Computed values

We ran r²SCAN on monoclinic AgAuIn5Pd5 (Cm, No. 8) (-0.5% biaxial strain in the (100) plane) and found that its average volume per atom is 20.4 Å³/atom.
When orthorhombic CrGeO3 (Pmma, No. 51) (spins alternating (100) planes) is calculated with HSE06, the calculated energy gap is 1.09 eV.
When Ga2S2Te (I41md) is calculated with HSE06 (remark: doubtful: the cell may not be fully relaxed), the average distance from each atom to its closest neighbor is 2.349 Å, the distance from gallium to the closest atom in its first coordination shell is 2.297 Å and the maximum first-shell Ga–neighbour separation r_max is 2.559 Å.
When tetragonal Al2SSn (I-42d, No. 122) is calculated with PBEsol, the bulk elastic modulus is 55 GPa.
We ran LDA on cubic Hf3N4 (I-43d) (+2.4% uniaxial strain along [111], other dimensions held) and found that its calculated minimum direct energy gap is 0.914 eV. Experimentally, unstrained Hf3N4 (I-43d) has a band gap of 1.8 eV (at an unstated temperature, by x-ray absorption and emission).
We ran PBEsol on tetragonal Al4IrNi2Pt (I4mm, No. 107) and found that its bulk elastic modulus is 194 GPa.
When cubic ReSTe (F-43m, No. 216) (-3% uniaxial strain along [110]) is calculated with HSE06, the calculated energy gap is 0.27 eV.
When ScTi4Ga5 (P4/mmm) is calculated with PBEsol, the density ρ is 6.229 g/cm3, the average distance from each atom to its closest neighbor is 2.777 Å, the cell length a is 2.816 Å, the length of lattice vector c is 19.67 Å and the average distance from the Ga site to its 12 nearest neighbors is 2.805 Å.
We ran PET-OMAD-S (machine-learned potential) on triclinic Cu2TaV3 (P1, No. 1) and found that its average volume per atom is 13.3 Å³/atom.
We ran r²SCAN on orthorhombic La2Pd4Ru3 (Fmmm, No. 69) and found that its density of states within about 0.2 eV of the Fermi energy is 0.719 states/eV per atom.
When rhombohedral Au5In (R32, No. 155) is calculated with PET-OMat-S (machine-learned potential) (remark: without LO-TO splitting), the top zone-centre optical mode is 138 cm^-1.
We ran BEEF-vdW on monoclinic CCl3F3Pb (C2/m, No. 12) and found that its conduction-band effective mass is 1.83 m_e.